DFT results

Si2H6 adsorbed on hydroxylated α-quartz SiO2(0001) with 9.7 geminal OH groups per nm², not dissociated, surface concentration 0.70E14 cm-2 | rev-vdW-DF2//r²SCAN+rVV10 (remark: the same calculation in r2SCAN+rVV10 missed its lab check) | adsorption energy (negative if bound): -0.27 eV
the gas-phase reaction HfCl4(PH3) → HfCl4 + PH3 | a collision-limit estimate on ωB97M-V//PBE0-D3(BJ) (remark: not checked against measurements) | log10 of an upper bound on the high-pressure rate constant in s⁻¹ (200 °C): 12.6
β-Ga2O3 [C2/m], N at the O position (N_{O}), 4-fold Ga-coordinated O site, mean distance 2.01 Å, total magnetic moment 1 μB for q = 0 and 0 μB for q = -1, metastable configuration for q = 0 | HISS (remark: the host also self-traps holes; such values missed their lab check) | emission width at 0 K (hole capture at charge -1): 0.51 eV
reaction 2 Co(acac)2(g) + 1/2 Si2Cl6(g) + 31/2 H2(g) → Co2Si(s) + 10 C2H4(g) + 3 HCl(g) + 8 H2O(g), acac: acetylacetonate | ωB97M(2) with measured sublimation enthalpies and rev-vdW-DF2's formation energy of the solid (remark: the same calculation in ωB97M-V missed its lab check) | reaction enthalpy at 298 K: 2.28 eV
dissociation of adsorbed O2 into 2 O adatoms on Si-terminated tetragonal MoSi2(112) at an initial O coverage of 7.3 nm⁻², 1.24 nm² surface supercell | rev-vdW-DF2 (remark: the layer has a lower arrangement that the search missed; the surface itself rearranges; counts from the reactant's rearranged layer; the top may be too high, as its layer is in a higher form than the reactant's; may include a further rebuilding of the surface) | O-O distance in the transition state (breaking bond): 1.64 Å | magnitude of the transition state's imaginary frequency (rigid slab): 607 cm-1 | net Bader charge on the adsorbate in the transition state: -1.79 e | zero-point correction to the forward barrier: -0.05 eV
a free-standing (001) film of 2 cation layers cut from antipolar orthorhombic (Pbca) Hf0.5Zr0.5O2, indexed on a 10.0 × 5.2 × 5.1 Å cell, Hf and Zr in alternate planes, bare | r²SCAN on r²SCAN+rVV10 geometries (remark: not checked against measurements) | energy of the crystal that it was cut from relative to the bulk monoclinic (P21/c) phase: 41.3 meV per cation
Nb [Im-3m] | r2SCAN (remark: not checked against measurements; the phonons aren't converged) | electron-phonon coupling constant λ: 1.67 | transport electron-phonon coupling constant λ_tr: 1.49 | logarithmic average phonon energy ω_log: 10.3 meV; vs measured: electron–phonon coupling constant 1.04 (bcc, tunnelling, proximity electron tunneling spectroscopy)
amorphous InGaZnO4, Ga atom (with a share of the trapped electrons; neighbours O at 1.85, 1.88 and 1.89 Å; nearest metal Zn at 2.48 Å; 1.71 Å from the defect) at an O vacancy (charge 0; the missing O was bonded to 1 Ga and 2 Zn; nearest metals Zn at 1.6 Å, Ga at 1.7 Å, Zn at 1.8 Å, Zn at 2.7 Å and Zn at 3.3 Å) | r²SCAN ΔSCF (remark: not checked against measurements; a learned potential made the glass) | core-level Ga 2p binding-energy shift (relative to its element's mean in the defect-free film): -0.42 eV
4H-SiC [P63mc], N-N pair (N_{i}–N_{i}), 4H polytype, charge -1, spin 1/2, about C1 symmetry, nucleus: Si with 4 C at 1.84 to 1.89 Å, 2.52 Å from the atom with the most spin | DD-PBE0 on HSE06 geometries (remark: this charge is never the stable one; the isotropic part lacks core polarization) | isotropic ²⁹Si hyperfine coupling a: -92.4 MHz | axial ²⁹Si hyperfine coupling b (A∥ = a + 2b): -9.22 MHz
gaseous SnCl2Br, name: bromodichlorotin | ωB97X-D3(BJ) | Sn-Cl distance (center to ligand): 2.317 Å | Sn-Br distance: 2.458 Å | Br-Sn-Cl angle: 108 degrees | Cl-Sn-Cl angle: 106 degrees
interstitial F in a non-crystalline In-Ga-Zn mixed oxide (In:Ga:Zn = 1:3:6 by moles of metal), charge -1, as a fluoride ion, with F bonded to Zn at 2.11 Å, In at 2.15 Å, Zn at 2.35 Å | r2SCAN (remark: a learned potential made the glass) | highest harmonic wavenumber of the defect's atoms, with the host held: 379 cm-1 | Bader charge of that F: -0.81 e
hydrogenated amorphous silicon, with 10% H (modelled as H12Si108), one Ne atom, at one cell's bottleneck, in a ring of 9 Si atoms, centred 2.25 Å from the nearest atom of the undisturbed glass, closest contact Ne to Si 2.47 Å, at the transition state | r²SCAN+rVV10 (remark: a learned potential made the glass) | harmonic wavenumber of the guest with the glass held still (highest mode): 350 cm-1 | harmonic wavenumber of the guest with the glass held still (2nd highest mode): 330 cm-1
zircon-type HfSiO4, Y at the Hf position (Y_{Hf}) | DD-RSH-CAM (remark: a lower state may be missing; the carriers may be the host's own; a charge may not be stable; a further charge may be stable; this method missed its lab check) | highest stable charge: 1 e
gas-phase dissociative electron attachment e⁻ + SiMeF2 → SiMeF + F⁻ | r²SCAN-D4//ωB97X-D3(BJ) (remark: not checked against measurements) | thermochemical threshold energy at 0 K: 2.18 eV
TiSi(210) slab (bulk axes b < c < a) with a layer of F adatoms on its Si-terminated surface, 0.97 nm² surface supercell | rev-vdW-DF2 (remark: not checked against measurements; the surface itself rearranges; at best metastable in rev-vdW-DF2; may be far too high, as forms that rebuild the surface were set aside) | mean formation energy per adsorbate (18.5 per nm², against F2(g)): -3.55 eV
adsorbed N atom on CN-precovered Mo(110), CN precoverage 5.3 × 10¹⁴ cm⁻², 1.12 nm² surface supercell | r²SCAN+rVV10//rev-vdW-DF2 (remark: the same calculation in rev-vdW-DF2 missed its lab check on clean surfaces; the layer rearranges into a higher form than its reference, and a lower one may exist) | formation energy (against NH3(g) and H2(g)): -0.48 eV | change in adsorption energy from the clean surface (positive if weaker): 0.48 eV